DFT results

Task: estimate the DFT (PBE) result for LaScAl₂O₆ (P4/mmm, #123) (under an applied pressure of 10 GPa).
Answer: orientationally averaged effective hole mass (harmonic average) 0.837 mₑ

Q: What does PBE+D3(BJ) give for ZrSe2 (P-3m1)?
A: The elastic stiffness coefficient c44 is 15.19 GPa and the ν (Hill average) is 0.201.

Q: What does DFT-LDA give for Mg₂ZnSe₂Te (Immm, #71)?
A: The enthalpy of formation is -0.85 eV atom⁻¹.

Q: What does MACE-MPA-0 (machine-learned potential) give for InGaAl₂O₆ (Cm, #8)?
A: The minimum optical phonon frequency ω_min at the Γ point (imaginary modes negative) is 82.62 cm⁻¹.

Task: estimate the rev-vdW-DF2 result for WMoO6 (P21/m).
Answer: cell volume per atom 12.7 Å^3/atom

Q: What does HSE06@PBE give for In₃Ga₂Al₃N₈ (P3m1, #156)?
A: The calculated energy band gap is 1.53 eV.

In experiments on AgAlSe2 (I-42d), the volume is 23.83 Å³/atom (diffraction).
Q: What does DFT (r2SCAN) give for chalcopyrite AgAlSe2 (I-42d)?
A: The cell volume per atom is 24.6 Å^3/atom.

Task: estimate the DFT (PBE) result for MgAu₂SnSe₄ (C2/m, #12).
Answer: enthalpy of formation -0.35 eV atom⁻¹

Task: estimate the PBE+D3(BJ) result for 2H-SnS2 (P-3m1) (+5.4% shear strain between [1-100] and [0001]).
Answer: mean distance to the closest neighbouring atom 2.574 Å, shortest S nearest-neighbour distance 2.574 Å and distance from sulfur to the furthest atom in its first coordination sphere 2.591 Å

Q: What does revPBE give for TaNbCN (P4/mmm, #123) (under biaxial strain of -1.2% in the (100) plane)?
A: The DOS near EF (about ±0.2 eV) is 0.399 states/eV per atom and the average band velocity magnitude at EF is 8.526 10⁵ m/s.

Task: estimate the DFT-LDA result for ScAlN₂ (R3̄m, #166) (under biaxial strain of -1% in the (0001) plane).
Answer: orientationally averaged effective hole mass (harmonic average) 0.446 mₑ, strain energy Es 3.751 meV atom⁻¹ and direction-averaged in-plane stress σip (positive for tension) -6.150 GPa

Measurements on BaFCl (P4/nmm) at ambient pressure find a volume of 23.56 Å³/atom (diffraction).
Task: estimate the DFT (r2SCAN) result for matlockite-type BaFCl (under an applied pressure of 1.5 GPa).
Answer: cell volume per atom 22.6 Å^3/atom